We ran r²SCANh on Ir1 La2 O12 Ta3 (P$\bar{1}$) and found that its volume is 13 Å³/atom.

Measurements on Ag1 O3 Ta1 (perovskite type) find a density of 9.244 g/cm³ (X-ray cell volume). We ran GGA-PBEsol on Ag1 O3 Ta1 (Pnma) and found that its density is 9.36 g/cm³ and its energy above competing phases is 27 meV/atom.

When Al17 Au18 S36 Ta1 (P$\bar{3}$m1) is calculated with B3LYP (remark: the magnetic order is undecided), the largest atomic moment is 0.97 μB and the magnetisation is 0.02 T.

When Cu5 Gd1 In1 (R$\bar{3}$m) is calculated with r²SCAN (remark: the magnetic order is undecided), the largest atomic moment is 7.08 μB, the magnetisation is 0.79 T, the size of the spin polarisation at Fermi level is 4 % and the lead of parallel spins over the best other order is -2 meV per magnetic atom.

We ran r²SCAN on B4 Ir4 Y1 (P4$_{2}$/n) (treated as non-magnetic) and found that its calculated band gap is 0.0 eV.

We ran r²SCAN+rVV10 on Sn4Ge4Cl3F13 (P1) and found that its volume is 18 Å³/atom.

We ran r²SCAN on Cl1 F1 K1 N1 Sr2 (P3m1) and found that its volume is 22 Å³/atom.

Experiment gives As2Te3 (amorphous) an optical gap of 0.82 eV (298 K, Tauc extrapolation, quadratic law, optical absorption). We ran G0W0 with spin-orbit coupling on β′-As$_{2}$Te$_{3}$ and found that its calculated band gap is 0.5 eV.

When F3 Pb1 (Pmn2$_{1}$) is calculated with HSE06+D3, the calculated band gap is 3.1 eV.

When In1 S1 (orthorhombic, Pnnm) is measured, the density is 5.2 g/cm³ (298 K). When In1 S1 (I4/mcm) is calculated with r²SCAN+rVV10, the density is 4.90 g/cm³, the energy above competing phases is 131 meV/atom and the cohesive energy is 3.42 eV/atom.

Experimentally, InAs (wurtzite, P63mc) has a band gap of 0.44 eV (nanostructure, 300 K, polarized photocurrent spectroscopy). We ran HSE on 2H-InAs and found that its calculated least direct gap is 0.47 eV and its calculated band gap with spin-orbit coupling is 0.35 eV.

When the (010) surface of As3 Cs1 Ir2 Ru1 (C2/m) is calculated with r²SCAN, the work function is 1.5 eV.